DFT results

Task: estimate the DFT (PBEsol) result for L12 Ga3Sc (space group Pm-3m) ((111)-plane biaxial strain: -0.75%) (remark: doubtful).
Answer: electron-phonon coupling constant λ 0.527
As measured, unstrained Ga3Sc (Pm-3m) has an electron–phonon coupling constant of 0.45 (by McMillan's formula, inverted McMillan formula from Tc and the Debye temperature).

Q: What does DFT (r2SCAN) give for CsCl-type SiRu (space group Pm-3m)?
A: The electron-phonon coupling constant λ is 0.157 and the conduction-electron mean free path at 300 K is 43.34 nm.

Task: estimate the DFT (r2SCAN) result for TaMo (space group Pm-3m).
Answer: electron-phonon coupling constant λ 0.272 and conduction-electron mean free path at 300 K 15.51 nm

Task: estimate the DFT (r2SCAN) result for body-centered cubic potassium.
Answer: electron-phonon coupling constant λ 0.099 and conduction-electron mean free path at 300 K 68.07 nm
In experiments on it, the electron–phonon coupling constant is 0.13 (empirical, from tunnelling, Tc and specific heat).

Task: estimate the DFT (PBEsol) result for rhombohedral antimony (space group R-3m) ((10-10)-plane biaxial strain: -2%) (remark: doubtful).
Answer: electron-phonon coupling constant λ 0.202 and conduction-electron mean free path at 300 K 24.57 nm

Task: estimate the DFT (r2SCAN) result for Rb (space group Im-3m).
Answer: electron-phonon coupling constant λ 0.097 and conduction-electron mean free path at 300 K 53.44 nm

Task: estimate the DFT (PBEsol) result for AlSc3N (space group Pm-3m).
Answer: electron-phonon coupling constant λ 0.169 and conduction-electron mean free path at 300 K 9.929 nm

Q: What does DFT (PBEsol) give for CrB-type calcium monosilicide (at 2 gigapascals)?
A: The electron-phonon coupling constant λ is 0.248 and the conduction-electron mean free path at 300 K is 8.830 nm.

Task: estimate the DFT (r2SCAN) result for B2 RuTi.
Answer: electron-phonon coupling constant λ 0.130 and conduction-electron mean free path at 300 K 37.05 nm

Task: estimate the DFT (PBEsol) result for C15 W2Hf.
Answer: electron-phonon coupling constant λ 0.212 and conduction-electron mean free path at 300 K 15.15 nm

Q: What does DFT (r2SCAN) give for fluorite-type PtGa2 (space group Fm-3m)?
A: The electron-phonon coupling constant λ is 0.688 and the conduction-electron mean free path at 300 K is 8.001 nm.

Task: estimate the DFT (r2SCAN) result for Cu (space group Fm-3m).
Answer: electron-phonon coupling constant λ 0.124 and conduction-electron mean free path at 300 K 40.06 nm
When it is measured, the electron–phonon coupling constant is 0.08 (femtosecond pump-probe reflectivity).

Q: What does DFT (PBEsol) give for CsCl-type AuMg?
A: The electron-phonon coupling constant λ is 0.371 and the conduction-electron mean free path at 300 K is 16.47 nm.

Task: estimate the DFT (r2SCAN) result for AuCu3-type In3Y (space group Pm-3m) (cell parameters taken from YSn3).
Answer: electron-phonon coupling constant λ 0.593 and conduction-electron mean free path at 300 K 8.219 nm

Q: What does DFT (PBEsol) give for B2 ruthenium aluminide (under uniaxial strain of +1.6% in the [110] direction)?
A: The electron-phonon coupling constant λ is 0.376 and the conduction-electron mean free path at 300 K is 8.528 nm.

Task: estimate the DFT (PBEsol) result for Hf2TiCN2 (space group P3m1) (remark: doubtful: the k-mesh, or the interpolation on it, may be too coarse).
Answer: electron-phonon coupling constant λ 0.557

Q: What does DFT (PBEsol) give for rock-salt scandium monosulfide (under uniaxial strain of +1.5% in the [110] direction)?
A: The electron-phonon coupling constant λ is 0.800 and the conduction-electron mean free path at 300 K is 3.025 nm.
As measured, unstrained ScS (rocksalt, Fm-3m) has an electron–phonon coupling constant of 0.61 (ceramic, by McMillan's formula, specific heat with McMillan formula).

Task: estimate the DFT (PBEsol) result for hcp yttrium (+1.5% biaxial strain in (11-20), no Poisson relaxation).
Answer: electron-phonon coupling constant λ 0.641 and conduction-electron mean free path at 300 K 2.150 nm
As measured, unstrained Y (α, P63/mmc) has an electron–phonon coupling constant of 0.3.

Task: estimate the DFT (r2SCAN) result for Au (space group Fm-3m).
Answer: electron-phonon coupling constant λ 0.207 and conduction-electron mean free path at 300 K 30.55 nm
In the lab, it shows an electron–phonon coupling constant of 0.13 (femtosecond pump-probe reflectivity).

Q: What does DFT (PBEsol) give for WP (space group P63/mmc) (remark: doubtful)?
A: The electron-phonon coupling constant λ is 0.528.
In the lab, WP (Pnma) shows an electron–phonon coupling constant of 0.453 (single crystal, by McMillan's formula, McMillan formula).

Q: What does DFT (r2SCAN) give for cubic Laves phase Rh2La (cell parameters taken from LaPt2)?
A: The electron-phonon coupling constant λ is 0.349 and the conduction-electron mean free path at 300 K is 5.517 nm.

Q: What does DFT (PBEsol) give for hexagonal nickel(II) sulfide (under uniaxial strain of -2.4% in the [1-100] direction)?
A: The electron-phonon coupling constant λ is 0.756 and the conduction-electron mean free path at 300 K is 3.110 nm.

Q: What does DFT (r2SCAN) give for fcc silver (at 20 gigapascals)?
A: The electron-phonon coupling constant λ is 0.092 and the conduction-electron mean free path at 300 K is 73.64 nm.
In experiments on Ag (Fm-3m) at ambient pressure, the electron–phonon coupling constant is 0.1 (point-contact (transport-like) lambda, free-electron model, point-contact spectroscopy).

Task: estimate the DFT (PBEsol) result for L12 Pt3Lu (space group Pm-3m).
Answer: electron-phonon coupling constant λ 0.278 and conduction-electron mean free path at 300 K 10.43 nm